Calculated properties

| compound | theory | magnitude of the largest Fe magnetic moment within atomic spheres [Bohr magnetons] | measured |
|---|---|---|---|
| cubic caesium silver iron chloride | HSE | 4.09 | ordered moment 3.5 μB (for Fe, 1.5 K, neutron powder diffraction) |